ScAg$_{5}$Si (P4/mmm, #123), lattice parameters set to ScPt$_{5}$Si values by rSCAN => electronic density of states near the Fermi level (within about 0.2 eV) 0.524 states/eV per atom
LiSrAs (P-6m2, #187), lattice parameters set to LiSrP values by PBEsol+D3(BJ) => calculated smallest valence-to-conduction band gap at the same k-point 0.862 eV
Nb3Ni (Pm-3n) by HSE06 (remark: doubtful: it includes the strain energy of another functional's geometry) => enthalpy of formation -0.03 eV per atom
Ba$_{2}$Pd$_{2}$SiGe$_{5}$ (Amm2, #38), shear strain of +2.4% between the [010] and [100] directions by r2SCAN => electronic density of states near the Fermi level (within about 0.2 eV) 0.352 states/eV per atom, strain energy per atom 0.681 meV per atom, shearing stress (τ) 0.585 GPa
Y$_{2}$HfO$_{5}$ (Cmcm, #63) by r2SCAN (remark: without LO-TO splitting) => top zone-centre optical mode 715 1/cm
ordered In$_{0.75}$Al$_{0.25}$Sb (I-42m, #121) by HSE06 => minimum optical phonon frequency ω$_{min}$ at the Γ point (imaginary modes negative) 47.88 1/cm
WRu$_{2}$Ni (P4/mmm, #123), +1% [001] uniaxial strain by MACE-MPA-0 (machine-learned potential) (remark: without LO-TO splitting) => top zone-centre optical mode 203 1/cm
MgCd$_{3}$SeTe$_{3}$ (P3m1, #156) by r2SCAN (remark: without LO-TO splitting) => top zone-centre optical mode 264 1/cm
NiPS (P3m1) by rVV10 => enthalpy of formation -0.20 eV per atom
CsRb$_{2}$As (Fm-3m, #225) by PBEsol+D3 => volume 36.5 A^3/atom
Ag$_{3}$SO$_{4}$F (P-43m, #215) by rSCAN => enthalpy of formation -1.07 eV per atom
CsMg4SbBi2 (P4/mmm) by LDA (remark: doubtful) => static dielectric constant κ 17.0
CsMgSb (P4/nmm, #129) by HSE06 => calculated smallest valence-to-conduction band gap at the same k-point 1.415 eV
Sc$_{2}$S$_{2}$Te (Immm, #71), (100) biaxial strain, ε = +1.5% by PBEsol => minimum optical phonon frequency ω$_{min}$ at the Γ point (imaginary modes negative) 48.93 1/cm
AgCuPS4 (I-4), -3% biaxial strain in the (001) plane by HSE06 => electronic density of states near the Fermi level (within about 0.2 eV) 0.594 states/eV per atom, strain energy per atom 4.999 meV per atom, half-trace of the in-plane stress tensor (compression negative) -1.133 GPa
CsAu2F3 (Immm), on the lattice of CsAg2F3 by r2SCAN (remark: without LO-TO splitting) => top zone-centre optical mode 253 1/cm
H$_{2}$AlCoO$_{4}$ (Cm, #8) by r2SCAN+rVV10 => calculated band gap E$_{g}$ 1.52 eV
GeSi$_{2}$ (P3m1, #156), +1.2% [0001] uniaxial strain by Tersoff (force field) => strain energy per atom 1.529 meV per atom, σ (uniaxial, tension positive) 1.955 GPa
wurtzite-stannite Cu$_{2}$ZnSnS$_{4}$ by PBEsol => enthalpy of formation -0.49 eV per atom; vs lab value: Cu2ZnSnS4 (I-4): formation enthalpy = -467.6 kJ/mol
Mg2Y2ZnAu3 (I4mm) by HSE06 => volume 20.6 A^3/atom
Mg$_{4}$Pd$_{2}$SnGe (P-6m2, #187) by OFR2 => enthalpy of formation -0.41 eV per atom
W$_{3}$SSe$_{5}$ (P3m1, #156), lattice parameters set to Zr$_{3}$SSe$_{5}$ values by GFN1-xTB (tight binding) (remark: doubtful: it relaxed to a cell whose proportions differ from the given one's by over 8%) => electronic density of states near the Fermi level (within about 0.2 eV) 1.530 states/eV per atom
cubic CaSiO$_{3}$ perovskite, (110) biaxial strain, ε = +3% by CHGNet 0.3.0+D3(BJ) (machine-learned potential) (remark: without LO-TO splitting) => top zone-centre optical mode 663 1/cm
1T-MnSe$_{2}$ (P-3m1, #164) by r2SCAN+rVV10 => electronic density of states near the Fermi level (within about 0.2 eV) 0.276 states/eV per atom, ⟨v$_{F}$⟩ 4.337 10⁵ m/s, spin polarization near the Fermi level 79.79 %, maximum local spin moment 3.432 μ_B; vs lab value: MnSe2 (cubic, Pa-3): ordered moment = 5 μB (for Mn, 4.2 K)
Mn$_{2}$GeSe$_{4}$ (Cmmm, #65), lattice parameters set to Mn$_{2}$SnSe$_{4}$ values by PBEsol+DMFT => maximum dynamically screened moment of a d shell in the paramagnetic state 4.423 μ_B, maximum short-time (τ = 0) d-shell moment 4.473 μ_B
ScAs$_{3}$Se$_{6}$ (R3m, #160) by rVV10 => minimum optical phonon frequency ω$_{min}$ at the Γ point (imaginary modes negative) 11.00 1/cm
Cs$_{3}$SO$_{4}$H (P-43m, #215) by mBEEF => volume 24.6 A^3/atom
Sc$_{2}$SnTe$_{4}$ (Cmmm, #65) by r2SCAN => calculated density 5.688 g/cm3, nearest-neighbor distance averaged over all atoms 2.960 angstrom, lattice constant a 8.460 angstrom, length of lattice vector b 11.68 angstrom, lattice parameter c 4.248 angstrom, average nearest-neighbor distance at the 6-coordinate Sn site 3.055 angstrom
1T-VTe2 (P-3m1), -4.5% biaxial strain in the (0001) plane by r2SCAN+D3(BJ) => magnetization M 0.47 μ_B/atom
SrCoF$_{6}$ (R-3m, #166) by WC => electronic density of states near the Fermi level (within about 0.2 eV) 0.727 states/eV per atom, spin polarization near the Fermi level -99.94 %, maximum local spin moment 0.745 μ_B
normal spinel Zn2SnO4 (Fd-3m), on the lattice of Zn2PbO4 by HSEsol+SOC => calculated smallest valence-to-conduction band gap at the same k-point 2.199 eV
ZnIn$_{2}$ZrN$_{4}$ (I-4, #82), lattice parameters set to ZnSc$_{2}$ZrN$_{4}$ values by PBEsol0 => calculated band gap E$_{g}$ 3.28 eV